hexagonal perovskite Ba5Ta4O15 was studied in HSE06 hybrid DFT, where its cell volume per atom equals 14.3 Å³/atom. In experiments on it, the volume is 14.23 Å³/atom (diffraction).
La13CoPdBi10Te3 [No. 146] was studied in r2SCAN meta-GGA, where its cell volume per atom equals 34.5 Å³/atom.
Within r²SCAN+rVV10, LaY2P3 (lanthanum yttrium phosphide) [No. 11] is found to have a cell volume per atom of 24.4 Å³/atom.
Within r2SCAN meta-GGA, Ga5Ge3 (gallium germanide) [No. 12] (no spin) is found to have a cell volume per atom of 21.1 Å³/atom.